First-principles data

CdO (Fm-3m), (110) surface, 15.2 Å film by GGA-PBE → work function 5.0 eV
cadmoindite (CdIn2S4) by MACE-MPA-0 (machine-learned potential) → E_form -0.6 eV per atom
monoclinic Sn4Bi2Se7 (C2/m, #12) by GGA-PBE (remark: doubtful: the average over energy may be far from the value at the Fermi level itself, and can even change the other way) → D(E) averaged from about 0.4 eV below to about 0.4 eV above EF 0.156 states/eV per atom
zinc-blende GaP (F-43m), neutral P interstitial, 32-atom cell by LDA (remark: doubtful) → total magnetization of the cell 0.000 μ_B, largest single-site spin moment (m_max) 0.000 μ_B
Si2CGe (Pmn21) by r2SCAN+rVV10 → D(E) averaged from about 0.4 eV below to about 0.4 eV above EF 0.085 states/eV per atom
TiNbCN (C2/m), (010) surface, 4.6 Å film by r²SCAN → mean NN distance 2.102 Å, slab thickness between the outermost nuclei 3.173 Å, shortest interatomic distance 2.042 Å
monoclinic Sc2Sb2Se3Te3 (Pm, #6) by SevenNet-0 (machine-learned potential) → elastic-constant Debye temperature TD 114.1 K
MgZnO2 (Pmn21), (100) surface, 8.3 Å film by PBE0@PBE → electron affinity 3.0 eV
rhombohedral W4Mo(0001) surface (R-3m, #166), d_slab = 13.6 Å by GGA-PBEsol → work function 4.3 eV
tetragonal HfTiNbN3 (I4mm, #107) by GGA-PBEsol → a 3.095 Å, lattice parameter c 13.18 Å, crystal density 9.510 g/cm3, mean NN distance 2.124 Å, shortest interatomic distance 2.095 Å
marcasite FeS2, neutral V_S center, 24-atom supercell by HSE → calculated largest energy gap near the Fermi level 1.693 eV, calculated energy separation between the highest filled and lowest empty states 1.693 eV
PtF4 (Fdd2), (110) surface, 6.8 Å film by AM05 (remark: doubtful: the gap is so narrow that the bands may be crossed or inverted) → calculated lowest direct bandgap 0.127 eV
theta-Al2O3 (C2/m), (001) surface, 5.5 Å film by r²SCAN → calculated lowest direct bandgap 3.863 eV; vs measured: bulk Al2O3 (R-3c): band gap 9.0 eV
rutile-type IrO2(100) surface, d_slab = 4.5 Å by GGA-PBE → D(E) averaged from about 0.2 eV below to about 0.2 eV above EF 0.875 states/eV per atom
Ge2Si5C (Pmm2), neutral Si vacancy (site 3 of 3), 32-atom cell by PBE+D3(BJ) → D(E) averaged from about 0.4 eV below to about 0.4 eV above EF 0.188 states/eV per atom
monoclinic Ga4TeSe2S (P2/m, #10) by GLLB-SC → calculated lowest direct bandgap 1.455 eV
rhombohedral Ge4S7Se (R3m, #160), neutral V_Ge center (next to 6 S), 24-atom cell, chemical potentials of the pure elements by GGA-PBEsol → formation energy 4.6 eV
CrO2, thin film exposing the (001) face, ≈7 Å thick, O → S substitution at the outermost O sites by GGA-PBEsol → net magnetization 0.7 μB per atom
GaSe, neutral V_Se center in a sheet, 64-atom supercell by GGA-PBEsol → VBM depth below vacuum 5.5 eV
monoclinic GaAlN2 (Cm, #8) by vdW-DF2 → calculated largest energy gap near the Fermi level 3.214 eV, calculated energy separation between the highest filled and lowest empty states 3.214 eV
rhombohedral Al4P3As (R3m, #160) by PBE+D3 → hole effective mass mh* harmonically averaged over directions 0.336 m_0
orthorhombic NbMo2(100) surface (Fmmm, #69), d_slab = 7.9 Å by LDA → work function 4.3 eV
tetragonal Pd5InAs (P4/mmm, #123), neutral V_In center, 28-atom supercell by GGA-PBE → D(E) averaged from about 0.4 eV below to about 0.4 eV above EF 0.328 states/eV per atom
rhombohedral MoSTe (R3m, #160) by rev-vdW-DF2 → V/N 21 Å³/atom
In2GaAs3 (P3m1), (11-20) surface, 4.2 Å film by GGA-PBEsol → calculated lowest direct bandgap 1.699 eV
GeSi2N4 (P21/m), Sb substituting for Si (site 1 of 2), 25% Sb by GGA-PBEsol → a 8.133 Å, b-axis lattice constant 3.042 Å, mean distance between the dopant and its 4 nearest neighbours 2.058 Å
orthorhombic TiMo(010) surface (Cmmm, #65), d_slab = 6.9 Å by EAM (force field) → surface energy σ 1.8 J m⁻²
Mg2SnGeO6 (R3), neutral Mg vacancy (site 1 of 2), 40-atom cell by GGA-PBE → average displacement of first-nearest-neighbor atoms away from the defect site 0.121 Å, greatest distance moved by any host atom 0.216 Å
Zn2SnSiN4 (Pc) by PBE+D3 → hole effective mass mh* harmonically averaged over directions 0.914 m_0
chalcopyrite ZnGeAs2, neutral As_Ge center, 32-atom cell, chemical potentials of the pure elements by GGA-PBE (remark: doubtful: it includes the strain energy of another functional's geometry) → formation energy 1.0 eV
orthorhombic MoSi2 (Fmmm, #69), Nb_Mo center, +0.75% biaxial strain in the (110) plane, 1/9 doping by LDA (remark: doubtful: it includes the strain energy of another functional's geometry) → ΔE_sub 0.1 eV
tetragonal LaSi2NbO8(100) surface (I-4m2, #119), d_slab = 3.5 Å by HSE06@PBE → electron affinity 4.5 eV